- GaTaO4 in Imm2: PBEsol calculated band gap 2.28 eV [measured: GaTaO4 (P2/c): band gap 4.61 eV (powder, diffuse reflectance)]
- rhombohedral Al4 Cu2 Fe1 in R3m: r2SCAN calculated band gap 0.00 eV
- orthorhombic Cu2 Mg1 S4 Si1 in Pmn2_1: HSE06 calculated band gap 3.10 eV [measured: band gap 3.2 eV (powder, UV/Vis/NIR diffuse reflectance)]
- La6BiSbO6 in Cm: HSE06 calculated band gap 1.14 eV
- triclinic Nb1 O6 Pb1 Ta1 in P-1, P-1 ordering, 33% unlike pairs: HSE06 calculated band gap 4.03 eV
- hexagonal Cu1 In4 Ni7 in P-6m2: r2SCAN calculated band gap 0.00 eV
- monoclinic C6H9N3S2 in P2_1, (001) biaxial strain, ε∥ = +2.4%, ε⊥ = 0: HSE12 calculated band gap 3.30 eV
- orthorhombic Co1 Cu8 Ti7 in Pmm2, uniaxially strained by +3% along [001]: WC calculated band gap 0.00 eV
- rhombohedral Cd1 S4 Sb2 in R-3m: HSE06+D3 calculated band gap 1.16 eV
- rhombohedral Ba1 Bi2 In2 O7 in R32: PBEsol calculated band gap 2.84 eV
- orthorhombic Mo2 Nb1 Si2 V3 in Pmm2, uniaxially strained by +1% along [010]: HISS calculated band gap 0.00 eV
- rock salt titanium carbide, uniaxially strained by +1% along [110]: HSE06 calculated band gap 0.00 eV
- α-bismuth(III) oxide, uniaxially strained by -1% along [100]: HSE06 calculated band gap 3.35 eV [measured: unstrained Bi2O3 (P21/c): band gap 2.8 eV (approximate)]
- K2ZrTaN6 in Fm-3m: r2SCAN calculated band gap 0.00 eV
- tetragonal B1 Cu1 Hg1 Se4 Zn1 in I-4, uniaxially strained by +1% along [100]: HSE06 calculated band gap 1.27 eV
- monoclinic Mn1 Ni6 in C2/m: PBEsol+DMFT calculated band gap 0.00 eV